We ran SevenNet-0 (machine-learned potential) on LiZnNbO4 (space group P4_122) and found that its V/N is 12 A^3/atom. In the lab, LiZnNbO4 (P4122) shows a volume of 11.07 Å³/atom (293 K, diffraction). When Heusler Ni2FeSi (space group Fm-3m) is calculated with r²SCAN, the V/N is 11 A^3/atom. We ran MACE-MPA-0 (machine-learned potential) on Ti2PtPdSi4 (space group Pm) (pressure: 7.5 GPa) and found that its V/N is 14 A^3/atom. We ran GGA-PBE on BiFe2AlO6 (space group R3) and found that its V/N is 11 A^3/atom. When MgAl2HfO6 (space group P4/mmm) (pressure: 6 GPa) is calculated with PET-OMAD-S (machine-learned potential), the V/N is 9 A^3/atom. When BaCa2Ti3O9 (space group Cmmm) (pressure: 4.5 GPa) is calculated with DFT-LDA, the V/N is 11 A^3/atom. When TaVC (space group P3m1) is calculated with GGA-PBEsol, the V/N is 12 A^3/atom. When fcc Rh is calculated with GGA-PBE, the V/N is 14 A^3/atom. In the lab, it shows a volume of 13.75 Å³/atom (diffraction).